Calculated properties

C5FeO5 (space group C2/c) (at 0.5 GPa) was studied in rVV10, where its atomic volume equals 15 A^3/atom. Measurements on C5FeO5 (C2/c) at ambient pressure find a volume of 16.01 Å³/atom (diffraction). Within TASK, silicon dioxide (space group P6_322) (-2.4% uniaxial deformation along [0001], cell otherwise fixed) is found to have a calculated energy gap of 8.6 eV. Experiment gives unstrained SiO2 (phase not stated) a band gap of 8.8 eV. BiCrF6 (space group R-3) was studied in WC (remark: doubtful: it relaxed to a cell whose proportions differ from the given one's by over 8%), where its atomic volume equals 14 A^3/atom. Within DFT-PBEsol, Mo2IrAg2Pt3 (space group Pmm2) is found to have a minimum optical phonon frequency ω_min at the Γ point (imaginary modes negative) of 56.55 cm⁻¹. Within DFT-PBEsol, Pd4AgAuSn2 (space group P4/nmm) is found to have an atomic volume of 16 A^3/atom. CaBiS2Br (space group C2/m) was studied in DFT-r2SCAN, where its orientationally averaged effective hole mass (harmonic average) equals 2.448 m_e. Cr3GeP (space group Cmcm) was studied in DFT-PBEsol, where its calculated energy gap equals 0.0 eV. MoW6Al (space group P4/mmm) was studied in DFT-HSE06 (remark: doubtful: it includes the strain energy of another functional's geometry), where its ΔHf equals 0.1 eV atom⁻¹. Within DFT-r2SCAN, LaAlSe2 (space group Cm) (at 3 GPa) is found to have a 50th-percentile optical transition energy of 3.180 eV. C16H22Br6F2N2Sn (space group P-1) was studied in BEEF-vdW, where its ΔHf equals -0.3 eV atom⁻¹. Within r²SCAN+rVV10, D019 V3Sn (space group P6_3/mmc) is found to have an atomic volume of 15 A^3/atom. As measured, V3Sn (P63/mmc) has a volume of 15.99 Å³/atom (diffraction). Sc3B2N5 (space group I-4m2) was studied in PET-MAD-S 1.6 (machine-learned potential), where its ΔHf equals -1.1 eV atom⁻¹. Co2PdSiO4 (space group Fmm2) (biaxial ε∥ = +3%, (001) plane) was studied in LDA+U, where its magnetic moment per atom equals 0.8 μ_B/atom. C15 ZrMo2 (space group Fd-3m) was studied in MACE-MPA-0 (machine-learned potential), where its minimum optical phonon frequency ω_min at the Γ point (imaginary modes negative) equals 109.6 cm⁻¹. Within DFT-PBEsol, Pb2CGe (space group R3m) (-0.75% uniaxial strain along [0001]) is found to have a D(E) averaged from about 0.2 eV below to about 0.2 eV above EF of 0.242 states/eV per atom, a Fermi-surface average of vF of 5.613 10⁵ m/s, a ΔE vs. the undeformed cell of 0.366 meV/atom and a σ (uniaxial, tension positive) of -0.685 GPa. Within DFT (LDA), Ge2SSe (space group P4/mmm) is found to have a minimum optical phonon frequency ω_min at the Γ point (imaginary modes negative) of -119.7 cm⁻¹.